Simulation summary

MgSnN2 (magnesium tin nitride) [Pmc21, #26] by HSE06 => calculated least direct gap 2.13 eV [measured: MgSnN2 (alloy, Fm-3m): band gap 2.3 eV]
K2ZnI4 (potassium tetraiodozincate) [P21/m, #11] by PBE => calculated least direct gap 3.08 eV
PdS2Cl6 [P-1, #2] by HSE06 => calculated least direct gap 2.85 eV
Ba4Cu3SbO12 [R-3m, #166] by r2SCAN => calculated least direct gap 0.55 eV
HfO2 (hafnium oxide) [P42/m, #84] by HSE06 => calculated least direct gap 6.42 eV [measured: HfO2 (phase not stated): smallest direct gap 5.9 eV]
BaMg2FeH8 [P-3m1] by HSE06 => calculated least direct gap 3.64 eV
KCrSe2 [R-3m, #166] by r2SCAN+rVV10 => calculated least direct gap 1.58 eV
NaLiMnO2 [P3m1] by HSE06 => calculated least direct gap 2.94 eV
quadruple perovskite CaCu3Mn4O12 by r2SCAN => calculated least direct gap 0.88 eV
Li3MnPS [I212121, #24] by HSE06 => calculated least direct gap 2.43 eV
Tl2SnAs2S6 [P-3] by HSE06 => calculated least direct gap 1.78 eV [measured: band gap 1.68 eV (powder, diffuse reflectance)]
K2PtAs2 [Pnma] by HSE06 => calculated least direct gap 2.15 eV
CsSr2Cl5 [P4/mmm] by HSE06 => calculated least direct gap 6.29 eV
GdOF [R-3m] by HSE06 => calculated least direct gap 6.37 eV, density 7.67 g/cm³ [measured: GdOF (phase not stated): density 7.67 g/cm³]
Li4SeO5 [I4] by HSE06 => calculated least direct gap 4.80 eV
Cs2NaEuF6 [Fm-3m, #225] by HSE06 => calculated least direct gap 5.25 eV
TlBiSe2 (thallium bismuth selenide) [R-3m, #166] by r2SCAN+rVV10 => calculated least direct gap 0.65 eV
LuTaO4 (lutetium tantalate) [P4/nbm, #125] by r2SCANh => calculated least direct gap 3.04 eV, density 10.77 g/cm³, energy above competing phases 233 meV/atom [measured: LuTaO4 (phase not stated): density 9.75 g/cm³]
AlTaO4 (aluminum tantalate) [C2, #5] by PBE => calculated least direct gap 3.64 eV
KErTe2 [R-3m, #166] by HSE06 (remark: 4f levels left out) => calculated least direct gap 3.08 eV
Ca4Sb2O [P21/m, #11] by HSE06 => calculated least direct gap 1.13 eV
NbReO4Cl4 [Cm] by HSE06+D3 => calculated least direct gap 2.94 eV, density 3.93 g/cm³
Ca6FeN5 [P63/mcm, #193] by r2SCAN => calculated least direct gap 0.46 eV
Li6AlSb3 [Imm2, #44] by HSE06 => calculated least direct gap 1.04 eV
K2GeBr6 [Fm-3m, #225] by HSEsol => calculated least direct gap 1.65 eV, density 3.83 g/cm³, energy above competing phases 51 meV/atom
CuScW2O8 [C2/c] by HSE06 => calculated least direct gap 2.37 eV, calculated band gap with spin-orbit coupling 2.24 eV, density 7.19 g/cm³, energy above competing phases 48 meV/atom
Li4Cu2Se3 [Immm, #71] by r2SCANh => calculated least direct gap 2.12 eV, density 4.28 g/cm³, energy above competing phases 24 meV/atom
Pt2C2O2Cl3 [P1, #1], spin-restricted by r2SCAN+D4 => calculated least direct gap 1.58 eV
KAs3O4Cl2 [P1] by r2SCANh => calculated least direct gap 4.68 eV, density 2.79 g/cm³, energy above competing phases 72 meV/atom
MnO2 (manganese dioxide) [I41/amd, #141] by r2SCANh => calculated least direct gap 2.03 eV, density 4.81 g/cm³ [measured: MnO2 (P42/mnm): band gap 0.26 eV (powder); MnO2 (tetragonal, P42/mnm): density 5.08 g/cm³ (298 K)]
LiSr2AuP2 [P-6m2, #187] by HSE06 => calculated least direct gap 0.34 eV
(NO2)BiF6 [Cmmm, #65] by HSE06 => calculated least direct gap 5.11 eV